| compound | space group | system | method | remark | result | lab value |
|---|---|---|---|---|---|---|
| Li$_2$ZnSnSe$_4$ | No. 7 | - | SCAN | - | computed band gap 1.97 eV | band gap 2.0 eV (powder, diffuse reflectance) |
| K$_2$FeGe$_3$Se$_8$ | No. 4 | - | DFT-LDA | - | volume 26.0 Å³ per atom | volume 28.22 Å³/atom (153 K, diffraction) |
| OsO2 | P42/mnm | - | rev-vdW-DF2 | - | spin moment of Os 0.00 μB | - |
| Ir2S3 | Pbcn | - | PET-OMATPES (a learned potential that was trained on r2SCAN), at its own relaxed structure and not DFT's | - | energy of formation -0.49 eV per atom | formation enthalpy -58.4 kcal/mol (298 K) |
| foordite (SnNb$_2$O$_6$) | - | - | r2SCANh | - | energy of formation -2.59 eV per atom | - |
| NbAu$_2$ | No. 191 | r2SCAN-optimized structure | RPA | - | energy of formation -0.16 eV per atom | - |
| antifluorite Mg2Ge | Fm-3m | on the r2SCAN structure | mTASK | - | computed least direct gap 2.87 eV | smallest direct gap 1.64 eV |
| Fe$_3$Al$_2$Si$_3$O$_{12}$ | No. 230 | - | revPBE | - | net moment 0.20 μB per atom | - |
| covellite CuS | No. 194 | - | DFT (PBEsol) | - | energy of formation -0.23 eV per atom | formation enthalpy -53.1 kJ/mol, or -0.275 eV/atom (298 K) |
| InP | - | - | revPBE | of the electrons alone, at long wavelengths | refractive index 3.44; birefringence 0.000 | refractive index 3.5 (bulk) |
| NbIr | P4/mmm | - | PBE0 | - | bulk modulus 291 GPa | bulk modulus 301 GPa (CuAu type) |
| Heusler Ru$_2$MnGe | - | - | revPBE | - | lattice constant a 6.029 Å | a = 5.985 Å (powder) |
| wurtzite CdS | P63mc | - | vdW-DF2 | - | isotropic shear modulus 15.1 GPa; isotropic Young's modulus 40.8 GPa; isotropic Poisson's ratio 0.353; elastic constant C11 67.4 GPa; elastic constant C12 38.3 GPa; elastic constant C13 31.7 GPa | shear modulus 15 GPa, Young's modulus 45 GPa, Poisson's ratio 0.38 (hexagonal, polycrystal, 293 K), C11 83.1 GPa (greenockite, single crystal, 298 K, constant electric field), C12 58.1 GPa (wurtzite, 300 K), C13 46.38 GPa (quoted from Bolef et al.) |
| 1T-ZrSe2 | P-3m1 | - | revPBE+D3 | - | energy of formation -1.35 eV per atom | - |
| SbSeI | No. 62 | - | vdW-DF2 | - | volume 37.5 Å³ per atom | volume 31.15 Å³/atom (diffraction) |
| Pb$_3$Bi(PO$_4$)$_3$ | No. 9 | - | DFT (PBEsol) | - | energy of formation -1.96 eV per atom | - |
| CdCl2-type CoCl$_2$ | - | - | revPBE | it relaxed far from the starting structure | static permittivity 5.6 | - |
| NaCl-type BaSe | - | - | PBE+D3 | - | electronic permittivity 5.33 | electronic permittivity 4.9 (rock-salt) |
| Ca$_4$LaO(BO$_3$)$_3$ | No. 8 | - | MS2 | - | bulk modulus 100 GPa | - |
| matlockite-type SrClF | No. 129 | - | r2SCAN+D3 | - | bulk modulus 57 GPa | bulk modulus 61 GPa |
| SrMgSnSe$_4$ | No. 43 | - | B3LYP | - | energy of formation -1.29 eV per atom | - |
| inverse spinel Fe$_3$O$_4$ | - | - | r2SCAN+D4 | - | lattice constant a 8.392 Å | a = 8.396 Å (spinel, powder, crystallite size 95 nm, X-ray diffraction) |
| montebrasite (LiAl(PO$_4$)(OH)) | - | - | RPBE | - | lattice constant a 5.142 Å; lattice constant b 5.310 Å; lattice constant c 7.218 Å; cell angle α 106.65 degrees; cell angle β 109.11 degrees; cell angle γ 97.94 degrees | a = 5.18, b = 7.15, c = 5.04 Å (triclinic montebrasite, structure determination from earlier work, on the paper's own axes) |
| GaP | - | r2SCAN-optimized structure | r2SCAN with independent particles and r2SCAN's gap | - | electronic permittivity 9.54 | electronic permittivity 8.9 (zincblende) |
| K$_2$EuGeSe$_5$ | No. 14 | - | r2SCAN meta-GGA | - | volume 29.2 Å³ per atom | volume 29.22 Å³/atom (167 K, diffraction) |
| cubic Cs$_2$NaFeCl$_6$ | - | - | vdW-DF3-opt2 | - | energy of formation -1.71 eV per atom | - |
| alpha-LiBO$_2$ | - | - | DFT (PBE) | - | computed band gap 5.24 eV | optical gap 7.56 eV (vacuum-UV transmission cutoff) |
| hcp Y | No. 194 | - | revPBE | - | bulk modulus 39 GPa | bulk modulus 41 GPa (293 K, adiabatic) |
| SrGa2S4 | Fddd | on the r2SCAN structure | G0W0 from HSE06 | - | computed band gap 4.89 eV | band gap 4.4 eV (orthorhombic) |
| barringerite (Fe$_2$P) | - | - | r2SCAN+D4 | - | bulk modulus 233 GPa | bulk modulus 165 GPa (powder) |
| AgNbO$_3$ | No. 57 | - | SCAN | - | lattice constant a 5.564 Å; lattice constant b 5.635 Å; lattice constant c 15.534 Å | a = 5.546, b = 5.603, c = 15.636 Å (292 K, diffraction, on the paper's own axes) |
| ErBiW$_2$O$_9$ | No. 62 | - | revPBE | - | volume 14.4 Å³ per atom | volume 13.79 Å³/atom (293 K, diffraction) |